r²SCAN+rVV10 gives BiAu<sub>2</sub>Sr<sub>2</sub>P (#187) a V/N of 26.3 A^3/atom.
DFT-r2SCAN gives InAgLi<sub>2</sub>Cl<sub>6</sub> (#146) a V/N of 21.8 A^3/atom.
DFT-r2SCAN predicts that ZrHgF<sub>6</sub> (#225) has a V/N of 19.9 A^3/atom.
DFT-r2SCAN gives Al<sub>3</sub>Ni<sub>2</sub>Th (#191) a V/N of 16.4 A^3/atom.
DFT-r2SCAN gives CuLa<sub>3</sub>O<sub>6</sub> (#10) a V/N of 14.9 A^3/atom.
r²SCAN+rVV10 predicts that IrBa<sub>4</sub> (#65) has a V/N of 51.3 A^3/atom.
DFT-r2SCAN gives Au<sub>4</sub>CuGe (#12) a V/N of 17.5 A^3/atom.
r²SCAN+rVV10 gives ordered InSb<sub>0.5</sub>As<sub>0.5</sub> (#122) a V/N of 31.2 A^3/atom.
DFT-r2SCAN gives Ni<sub>2</sub>HfP<sub>2</sub> (#164) a V/N of 14.1 A^3/atom.
r²SCAN+U predicts that Ta<sub>2</sub>FeSr<sub>3</sub>O<sub>9</sub> (#12) has a V/N of 13.1 A^3/atom.
DFT-r2SCAN predicts that AlNiSc<sub>2</sub> (#123) has a V/N of 17.5 A^3/atom.
DFT-r2SCAN gives GaCuRhZr (#216) a V/N of 15.3 A^3/atom.
DFT-r2SCAN predicts that PtRh<sub>6</sub>Ni<sub>8</sub> (#2) has a V/N of 12.4 A^3/atom.
DFT-r2SCAN gives CdTaBF<sub>10</sub> (#14) a V/N of 13.2 A^3/atom.
DFT-r2SCAN predicts that Au<sub>2</sub>RhBa<sub>6</sub>S (#146) has a V/N of 41.2 A^3/atom.
DFT-r2SCAN gives Pt<sub>2</sub>Ca<sub>5</sub> (#15) a V/N of 29.0 A^3/atom.
DFT-r2SCAN gives Ca2LaSnO (P4/mmm) a V/N of 23.8 A^3/atom.
r²SCAN+U+rVV10 gives ordered CrBr<sub>0.5</sub>Cl<sub>1.5</sub> (#6) a V/N of 23.8 A^3/atom.
DFT-r2SCAN gives VPaO<sub>5</sub> (#15) a V/N of 17.1 A^3/atom.
DFT-r2SCAN gives Cu<sub>2</sub>(CH<sub>4</sub>N<sub>2</sub>S)(CN)<sub>2</sub> (#4) a V/N of 12.1 A^3/atom. As measured, Cu2(CH4N2S)(CN)2 (P21) has a volume of 11.89 Å³/atom (293 K, diffraction).
r²SCAN+rVV10 gives BiAl2Te4 (P4/nnc) a V/N of 33.4 A^3/atom.
DFT-r2SCAN gives Ca2AgAu4Si3 (P-4m2) a V/N of 19.7 A^3/atom.
DFT-r2SCAN predicts that FeTa<sub>2</sub>B<sub>2</sub> (#127) has a V/N of 11.3 A^3/atom.
DFT-r2SCAN predicts that Au<sub>4</sub>Pd<sub>2</sub>Mn<sub>3</sub> (#2) has a V/N of 16.2 A^3/atom.
r²SCAN+rVV10 gives UGa<sub>2</sub>InBr<sub>8</sub> (#10) a V/N of 33.2 A^3/atom.
DFT-r2SCAN gives Sc3Au2 (P4/mbm) a V/N of 20.8 A^3/atom.
DFT-r2SCAN gives ordered LaIr<sub>2</sub>Sb<sub>1.5</sub>As<sub>0.5</sub> (#115) a V/N of 21.1 A^3/atom.
DFT-r2SCAN predicts that Cu<sub>3</sub>V<sub>2</sub>Sb<sub>4</sub> (#194) has a V/N of 18.6 A^3/atom.
DFT-r2SCAN gives Al<sub>3</sub>RuGd<sub>2</sub> (#194) a V/N of 19.5 A^3/atom.
DFT-r2SCAN predicts that Nb<sub>3</sub>TaHf (#63) has a V/N of 18.8 A^3/atom.
DFT-r2SCAN gives Ni<sub>2</sub>YLa<sub>2</sub>B<sub>2</sub>N<sub>3</sub> (#139) a V/N of 13.4 A^3/atom.
DFT-r2SCAN predicts that Co<sub>2</sub>ThSi<sub>2</sub> (#139) has a V/N of 15.7 A^3/atom.